crystal & space group & system & lab value & functional & remark & result \\
\hline
CoPd & - & (11-20) surface slab, about 8 Å thick & - & AM05 & - & density of states within about 0.2 eV of the Fermi level 1.175 states/eV per atom; spin polarisation near the Fermi level -85.53 %; largest spin moment on one atom 2.037 μB \\
zinc-blende GaN & F-43m & neutral H interstitial, 32-atom cell, N-rich & - & MACE-MPA-0 (machine-learned potential) & - & formation energy 1.3 eV \\
ScInAlN3 & Cm & - & - & PBEsol & - & mean distance from Al to its 4 nearest neighbours 1.925 Å \\
(010)-oriented orthorhombic SnSiO$_{4}$ surface & Cmmm & 9.7 Å film & - & PBEsol & - & computed band gap 1.4 eV \\
trigonal CdZn$_{5}$S$_{3}$O$_{3}$ & P3m1 & - & - & SevenNet-0 (machine-learned potential) & - & volume 17 Å³/atom \\
monoclinic SnGe$_{2}$SeTe$_{2}$ & Cm & Bi on the Te site (site 1 of 2), 1 in 8 & - & PBEsol & doubtful: it relaxed to a cell whose proportions differ from the given one's by over 8% & substitution energy 0.9 eV \\
(010)-oriented monoclinic CuAl$_{3}$ surface & C2/m & 8.4 Å film & - & PBEsol & - & surface energy 1.1 J/m2 \\
(110)-oriented rock-salt calcium selenide surface & - & 6.2 Å film & bulk CaSe (Fm-3m): band gap 3.85 eV & r²SCAN & - & computed band gap 1.6 eV \\
trigonal HfSeS & P3m1 & nanosheet, 2 layers & - & PET-OMAD-S+D3(BJ) (machine-learned potential) & - & cleavage energy 0.7 J/m2 \\
Fe2CoNi & P4/mmm & (110) surface, 8.1 Å film & - & WC & doubtful: it includes the strain energy of another functional's geometry & surface energy 2.4 J/m2 \\
molybdenum ditelluride & - & Re on the Mo site in a sheet, 25% Re & - & LDA & - & work function 4.3 eV \\
triclinic SnGeSi$_{2}$O$_{8}$ & P1 & - & - & rigid-ion Morse (force field) & - & shear modulus (Hill average) 18.63 GPa; Young's modulus (Hill average) 16.35 GPa; highest zone-centre vibration of the computed cell 1062 cm⁻¹; Poisson's ratio (Hill average) -0.561; longitudinal speed of sound in a polycrystal 2.964 km/s; transverse speed of sound in a polycrystal 2.444 km/s \\
monoclinic LuScSi$_{2}$O$_{7}$ & C2 & neutral O-site vacancy (site 3 of 4), 33-atom cell, from the pure elements & - & SevenNet-0 (machine-learned potential) & - & formation energy 5.7 eV \\
MoSeTe & P-6m2 & neutral F interstitial, 24-atom cell & - & LDA & doubtful: the moment doesn't fit the electron count, so bands are partly filled on this k-mesh & computed gap between filled and empty levels 0.000 eV \\
(11-20)-oriented trigonal In$_{3}$PAsSb surface & P3m1 & 4.3 Å film & - & PBE & - & computed band gap 1.6 eV \\
(11-20)-oriented rhombohedral NaAgClBr surface & R3m & 4.1 Å film & - & HSE06 & - & ionization potential 7.5 eV \\
hexagonal TaNbC$_{2}$ & P-6m2 & - & - & PET-OMAD-S (machine-learned potential) & without LO-TO splitting & highest zone-center phonon 656 cm-1 \\
cubic Rh$_{2}$CdSn & Fm-3m & - & - & PBEsol & doubtful & density of states within about 0.4 eV of the Fermi level 0.472 states/eV per atom \\
rhombohedral CuHFCl & R3m & Co on the Cu site, under -1% of biaxial strain in the (0001) plane (on the ordered crystal's own axes), 1 in 8 & - & PBE0 & doubtful & computed widest gap near the Fermi level 2.587 eV \\
marcasite FeTe2 & Pnnm & (010) surface, 6.1 Å film & - & LDA & doubtful & mean distance to the nearest neighbour 2.445 Å; distance between the film's outermost nuclei 4.979 Å; shortest distance between two atoms 2.412 Å \\
(001)-oriented monoclinic ZrHfO$_{4}$ surface & P2/c & 5.3 Å film & - & PBEsol & - & surface energy 1.3 J/m2 \\
rhombohedral Ga$_{4}$P$_{2}$AsSb & R3m & Si on the As site, 1 in 4 & - & r²SCAN & - & computed gap between filled and empty levels 0.000 eV \\
rhombohedral Sn$_{2}$GeSi & R3m & - & - & PET-OMat-S (machine-learned potential) & - & formation energy 0.2 eV/atom \\
(100)-oriented BCT-zinc(II) oxide surface & - & 5.5 Å film & - & PBEsol & - & mean distance to the nearest neighbour 1.867 Å; distance between the film's outermost nuclei 3.116 Å; shortest distance between two atoms 1.852 Å \\
(100)-oriented tetragonal CaPd$_{2}$P$_{2}$ surface & I4/mmm & 6.2 Å film & - & PBEsol & - & surface energy 1.1 J/m2 \\
ferroelectric LiNbO3 & R3c & - & a = 5.152, c = 13.834 Å (powder XRD), density 4.64 g/cm³ (298 K) & PBE & - & lattice constant a 5.189 Å; lattice constant c 14.01 Å; density 4.507 g/cm³; mean distance to the nearest neighbour 1.925 Å; shortest distance between two atoms 1.886 Å \\
tetragonal Ti$_{3}$NbN$_{4}$ & I4/mmm & - & - & PET-OMat-S (machine-learned potential) & - & volume 10 Å³/atom \\
(11-20)-oriented hexagonal lithium peroxide surface & P6$_{3}$/mmc & 7.9 Å film & - & PBEsol+D3 & doubtful: it includes the strain energy of another functional's geometry & surface energy 1.2 J/m2 \\
trigonal InGa$_{3}$Se$_{2}$S$_{2}$ & P3m1 & Te on the S site (next to 3 Ga), 1 in 8 & - & PBE+D3(BJ) & - & lattice constant a 3.777 Å; lattice constant c 16.17 Å; mean distance from the doped site to its 3 nearest neighbours 2.640 Å; change in volume per atom 2.780 % \\
(010)-oriented monoclinic Ti$_{5}$Nb surface & Cm & 4.3 Å film & - & PBE & - & computed band gap 0.0 eV \\
(11-20)-oriented hexagonal MgZnNF surface & P-6m2 & 5.3 Å film & - & PW91 & - & electron affinity 3.3 eV \\
BiSbSeTe2 & C2/m & sheet, 1 layer & - & PBE0@PBE & - & computed band gap 1.8 eV \\